Task: estimate the DFT (LDA) result for Ti2MoB2 (P4/mbm).
Answer: density of states within about 0.2 eV of the Fermi energy 0.490 states/eV per atom

Task: estimate the PBEsol+D3(BJ) result for 3C-aluminium nitride.
Answer: calculated smallest valence-to-conduction band gap at the same k-point 4.178 eV
In experiments on AlN (F-43m), the smallest direct gap is 5.93 eV (film, spectroscopic ellipsometry).

Q: What does DFT (r2SCAN) give for Rb2NaLiSe2 (P-4m2)?
A: The directionally averaged lattice thermal conductivity κ_L at room temperature is 0.974 W/m-K, the κ_L (⊥ c, 300 K) is 1.029 W/m-K, the c-axis component of the lattice thermal conductivity tensor at room temperature is 0.865 W/m-K and the isotopically pure lattice thermal conductivity κ_pure at room temperature, averaged over x, y and z is 0.979 W/m-K.

Q: What does DFT (r2SCAN) give for HfTi2GeO8 (Immm)?
A: The lowest optical phonon frequency at Γ (imaginary shown as negative) is 31.92 1/cm.